Calculated properties

monoclinic Sr4SeS5 in Cm, #8 by DFT-HSE06 → calculated smallest direct gap 2.732 eV
tetragonal K2AgSbO4 in I-4, #82, +2% equibiaxial strain in (001) by DFT-PBEsol → calculated smallest direct gap 0.691 eV
rhombohedral Cd6BeS7 in R3m, #160 by DFT-r2SCAN → calculated smallest direct gap 1.646 eV
orthorhombic SnH3Cl in Cmc2_1, #36, 4 GPa by LDA (VWN) → calculated smallest direct gap 3.978 eV
MgSe in P42/mnm, +1.6% biaxial strain in the (100) plane by DFT-HSE06 → calculated smallest direct gap 3.516 eV; vs expt.: unstrained MgSe (zincblende, F-43m): band gap 4.0 eV
Zn3CdO2S2 in C2, +1% biaxial strain in the (001) plane by evGW@r2SCAN → calculated smallest direct gap 2.573 eV
cubic cobalt phosphoselenide in P2_13, #198 by DFT-HSE06 → calculated smallest direct gap 2.085 eV
rhombohedral ZrSn2S3Se3 in R3, #146 by r2SCAN+D3(BJ) → calculated smallest direct gap 1.096 eV
monoclinic SnPtS2Te2 in P2/m, #10, uniaxially strained by -3.6% along [100] by HSE12s → calculated smallest direct gap 0.409 eV
FrCs4HBr4 in I4/m by DD-r2SCANH+SOC → calculated smallest direct gap 5.875 eV
ZrO2 in P42/nmc, at 20 GPa by GLLB-SC → calculated smallest direct gap 7.259 eV; vs expt.: ZrO2 (tetragonal, P42/nmc): smallest direct gap 5.87 eV (film, nanostructure, 5 nm layers in Al2O3 nanolaminate, Al2O3 absorption subtracted, optical transmission and reflection)
rhombohedral Ca2CdZnSe4 in R3m, #160 by MS-PBEl → calculated smallest direct gap 1.501 eV
orthorhombic Fr2CdTe2 in Ibam, #72 by DFT-HSE06 → calculated smallest direct gap 2.421 eV
tetragonal cadmium carbodiimide in I-4m2, #119 by DFT-HSE06 → calculated smallest direct gap 4.326 eV
Si7C in Pmm2, -1.6% uniaxial strain along [100] by LAK (remark: doubtful: the gap is so narrow that the bands may be crossed or inverted) → calculated smallest direct gap 0.112 eV
CsRbIn2O2 in Cm by DFT (LDA) → calculated smallest direct gap 1.169 eV
filled β-cristobalite-type CsTaN2 by DFT-HSE06 → calculated smallest direct gap 3.155 eV; vs expt.: band gap 2.2 eV (powder, diffuse reflectance)
β-germanium(IV) nitride, 10 GPa by DFT-r2SCAN → calculated smallest direct gap 3.178 eV
orthorhombic Ag2S3 in Fdd2, #43 by PBE0-1/3 → calculated smallest direct gap 3.295 eV
orthorhombic indium orthotantalate in Cmmm, #65, uniaxially strained by +1% along [100] by GLLB-SC → calculated smallest direct gap 4.827 eV
fluorite-type barium difluoride, +1.6% equibiaxial strain in (110) by DD-PBE0 → calculated smallest direct gap 11.43 eV; vs expt.: unstrained BaF2 (fluorite, Fm-3m): smallest direct gap 11.0 eV (single crystal, Γ15-Γ1 interband transition, above exciton peak, reflection spectra)
zincblende cadmium(II) selenide in F-43m, #216, uniaxially strained by -1.5% along [110] by N12 → calculated smallest direct gap 0.541 eV; vs expt.: unstrained CdSe (zincblende, F-43m): band gap 1.7 eV (300 K)
Ga2B2As2PSb in P2 by DFT-HSE06 → calculated smallest direct gap 0.501 eV, hole mass (harmonic mean over directions) 0.209 m_e
rhombohedral Pb3CdSe3Te in R3m, #160 by DFT-HSE06 → calculated smallest direct gap 1.070 eV
orthorhombic K5H4Cl in Immm, #71, with the lattice vectors of Rb5H4Cl by DFT-HSE06 → calculated smallest direct gap 4.486 eV
rhombohedral InWN3 in R3c, #161 by DD-r2SCANH → calculated smallest direct gap 2.941 eV
trigonal ZnHfN2 in P3m1, #156 by GW (G₀W₀@r2SCAN) → calculated smallest direct gap 3.560 eV
rock-salt ZnO in Fm-3m, -1.5% uniaxial strain along [001] by mTASK → calculated smallest direct gap 3.777 eV; vs expt.: unstrained ZnO (P63mc): band gap 3.4 eV
Cs4BeBi2 in R-3m by DFT-HSE06 → calculated smallest direct gap 1.319 eV
rhombohedral Sr2AsCl in R-3m, #166, +2% equibiaxial strain in (0001) by vdW-DF2 → calculated smallest direct gap 0.961 eV
Ag2GeS2Te in Cmc21, +4.5% shear strain between [010] and [001] by DFT-PBEsol → calculated smallest direct gap 0.289 eV
tetragonal KInTe2 in I4/mcm, #140, with the lattice vectors of TlInTe2 by DFT (LDA) → calculated smallest direct gap 1.029 eV